PBEsol predicts that rhombohedral LaNiGe2 (R-3m) has a volume of 19 Å³/atom.
SCAN predicts that tetragonal Y4MoAl3 (I4/mmm) (lattice parameters set to Sc4MoAl3 values) has a density of states within about 0.2 eV of the Fermi level of 0.544 states/eV per atom.
HSE06 gives K2Li2HfTe4 (C222) a calculated smallest direct gap of 2.442 eV.
As measured, unstrained BN (h-BN, P63/mmc) has a band gap of 6.1 eV. LDA predicts that w-boron nitride ([11-20] axis strained uniaxially by -1.2%) has a calculated band gap of 4.9 eV.
LDA predicts that Ge3Si (Pmma) (+3% biaxial strain in the (010) plane) has a volume of 22 Å³/atom.
MACE-MPA-0 (machine-learned potential) gives tetragonal TiPt6Pd (P4/mmm) a shear modulus (Hill average) of 82.13 GPa, a Young's modulus (Hill average) of 221.0 GPa, an elastic constant C11 of 350.8 GPa, an elastic constant C12 of 150.5 GPa, an elastic constant C13 of 206.7 GPa and an elastic constant C33 of 316.4 GPa.
PBEsol gives tetragonal MoRu4Al3 (P4/mmm) a density of states within about 0.2 eV of the Fermi level of 0.416 states/eV per atom, a shear modulus (Hill average) of 116.7 GPa, a Young's modulus (Hill average) of 302.1 GPa, an elastic constant C11 of 407.7 GPa, an elastic constant C12 of 164.0 GPa and an elastic constant C13 of 162.6 GPa.
PBEsol gives rhombohedral Zn5S2SeTe2 (R3m) a formation energy of -0.6 eV/atom.
HSE06 gives SrMgAg5 (I-4m2) (remark: doubtful) a density of states within about 0.2 eV of the Fermi level of 0.371 states/eV per atom.
In the lab, TiAg (P4/nmm) shows a formation enthalpy of -3.199 kJ/mol (powder, direct synthesis calorimetry). TM gives γ-CuTi-type TiAg a formation energy of -0.1 eV/atom.
In experiments on unstrained AgAlS2 (chalcopyrite, I-42d), the band gap is 3.13 eV. GLLB-SC gives trigonal silver aluminum sulfide (P3m1) ((0001)-plane biaxial strain: -3%) a calculated band gap of 2.7 eV.
SCAN+rVV10 predicts that tetragonal CuGa2AsS2 (I-4m2) (remark: doubtful: it includes the strain energy of another functional's geometry) has a formation energy of -0.6 eV/atom.
r2SCAN+D4 gives CdGa2O4 (P-42m) (+2.4% biaxial strain in the (001) plane) a static dielectric constant of 7.
optPBE-vdW gives NaSc2BiO6 (R3) (at 8 GPa) (remark: without LO-TO splitting) a highest zone-center phonon frequency of 668 cm-1.
When ZnTe (P63mc) is measured, the band gap is 2.3 eV (nanostructure, micro-photoluminescence of single nanowires at room temperature). optB88-vdW gives wurtzite zinc telluride a calculated band gap of 1.0 eV.
PET-OMat-S (machine-learned potential) predicts that La2Sn3SiSb2 (Fmmm) has a bulk modulus of 57 GPa.
PBEsol gives ZnHg2Te3 (I-4m2) an elastic constant C44 of 23.42 GPa, a Poisson's ratio (Hill average) of 0.335, a longitudinal speed of sound in a polycrystal of 3.016 km/s, a transverse speed of sound in a polycrystal of 1.503 km/s and an elastic Debye temperature of 157.8 K.
PBEsol gives orthorhombic Cs2PdSe2 (Immm) (lattice parameters set to Cs2PdS2 values) (remark: without LO-TO splitting) a highest zone-center phonon frequency of 260 cm-1.
SCAN+rVV10 predicts that LiZrRuAs (F-43m) has a calculated band gap of 0.6 eV.
PBEsol predicts that FrFeF6 (R-3) (on the lattice of FrOsF6) has a lowest optical phonon at the zone centre (negative if imaginary) of 30.12 cm⁻¹.
HSE06 gives KBiSeTe (R3m) a calculated band gap of 1.7 eV.
r2SCAN predicts that orthorhombic Y2ScInN4 (Cmmm) (-3% strain along the [010] axis, no transverse cell relaxation) (remark: without LO-TO splitting) has a highest zone-center phonon frequency of 665 cm-1.
r2SCAN predicts that Sr2CrSbO6 (C2/m) has a calculated band gap of 1.4 eV.
HSE12s gives monoclinic nickel phosphorus triselenide (C2/m) ((001)-plane biaxial strain: +1.2%) (remark: not the ground state) a net magnetic moment of 0.4 μB/atom.